DFT results

Within DFT-PBEsol, thorite (thorium silicate) is found to have a mean atomic volume of 13.4 Å^3/atom. Experimentally, it has a volume of 13.45 Å³/atom (diffraction). La6InAgZn4 (I4/mmm) was studied in vdW-DF2, where its density of states within about 0.4 eV of the Fermi energy equals 1.115 states/eV per atom. Within DFT-PBEsol, Co3Ga2Ge (No. 65) (+1.2% shear strain between [100] and [001]) (remark: without LO-TO splitting) is found to have a highest optical phonon frequency at Γ of 267 cm^-1. Within DFT-PBEsol, TaNb4W (No. 12) is found to have an incompressibility of 204 GPa. Zr3Ti3Ge2P (P-62m) was studied in DFT-r2SCAN, where its mean atomic volume equals 17.5 Å^3/atom. Within PET-OMAD-S (machine-learned potential), antiperovskite Mg3NSb is found to have a Voigt–Reuss–Hill shear modulus of 57.43 GPa, a Young's modulus E in the Hill approximation of 140.2 GPa, an elastic constant C11 of 139.8 GPa, an elastic constant C12 of 55.47 GPa, an elastic constant C44 of 70.65 GPa and a max. Γ phonon freq. (computed cell) of 460.0 cm^-1. RhNiCu2 (No. 225) was studied in PBEsol+DMFT, where its maximum long-time d-shell magnetic moment in the paramagnetic phase equals 0.495 Bohr magnetons, its maximum short-time (τ = 0) d-shell moment equals 1.153 Bohr magnetons and its quasiparticle mass renormalisation equals 1.952. Within MACE-MPA-0 (machine-learned potential), ZrIr7 (Fm-3m) (remark: without LO-TO splitting) is found to have a highest optical phonon frequency at Γ of 213 cm^-1. Mg3BN3 (P4/mmm) (+2.4% uniaxial strain along [001]) was studied in DFT (LDA), where its mean atomic volume equals 10.5 Å^3/atom. When unstrained Mg3BN3 (P63/mmc) is measured, the volume is 12.46 Å³/atom (diffraction). Sc3HfTa2P6 (No. 12) was studied in PET-OMAD-S (machine-learned potential), where its formation energy equals -1.24 eV atom⁻¹. Within DFT-PBEsol, ordered Cd0.4Hg0.4Zn0.2S (No. 160) is found to have a softest optical mode frequency at q = 0 (negative if unstable) of 21.57 cm^-1. ordered Sn0.5Si0.5O2 (No. 13) was studied in BEEF-vdW, where its mean atomic volume equals 10.0 Å^3/atom. Within SevenNet-l3i5 (machine-learned potential), rubidium hydrosulfide (RbHS) (No. 63) is found to have a mean atomic volume of 27.7 Å^3/atom. Co9Cu2Pd (Immm) was studied in DFT-PBEsol, where its Co3Pd–Co3Cu mixing energy (I4/mmm endmembers as reference) equals 2.396 meV/atom, its VRH Poisson's ratio equals 0.307, its longitudinal sound velocity vl (polycrystalline) equals 6.026 km/s, its vt (polycrystal) equals 3.179 km/s and its Debye temperature (elastic) equals 476.3 K. Within DFT-r2SCAN, Mg2Cd3ZnO6 (C2) (remark: doubtful) is found to have an orientationally averaged effective hole mass (harmonic average) of 1.446 m_0. Within DSH, ordered Ba0.5Sr0.5MoO4 (No. 6) (-0.8% biaxial strain in the (100) plane) is found to have a calculated minimum direct band gap of 7.654 eV. Measurements on Ba0.5Sr0.5MoO4 (alloy, I41/a) find a band gap of 4.71 eV (nanostructure, UV-visible absorption). ordered Ba0.5Ca0.5Si2 (No. 119) was studied in PET-OMat-S (machine-learned potential), where its Voigt–Reuss–Hill shear modulus equals 35.29 GPa, its Young's modulus E in the Hill approximation equals 87.62 GPa, its elastic constant C11 equals 92.23 GPa, its elastic constant C12 equals 29.62 GPa, its elastic constant C13 equals 30.12 GPa and its elastic constant C33 equals 157.4 GPa. Within MACE-MPA-0 (machine-learned potential), Zn7Se2Te5 (No. 12) is found to have a formation energy of -0.31 eV atom⁻¹. Within SevenNet-l3i5 (machine-learned potential), MgHfN2 (No. 166) (at 5 GPa) is found to have a softest optical mode frequency at q = 0 (negative if unstable) of 169.6 cm^-1. Within optB88-vdW, ScWB2 (No. 38) (remark: doubtful: it includes the strain energy of another functional's geometry) is found to have a formation energy of -0.56 eV atom⁻¹. Rh2PdZn3 (No. 123) was studied in DFT (LDA), where its density of states within about 0.2 eV of the Fermi energy equals 0.426 states/eV per atom. K4H3F (No. 139) (at 1.5 GPa) was studied in DFT-PBEsol (remark: without LO-TO splitting), where its highest optical phonon frequency at Γ equals 686 cm^-1. Within TM, HfNi6Sb (No. 123) is found to have a mean atomic volume of 12.4 Å^3/atom. Fe5Al3 (No. 229) was studied in MACE-MPA-0 (machine-learned potential), where its softest optical mode frequency at q = 0 (negative if unstable) equals 90.02 cm^-1.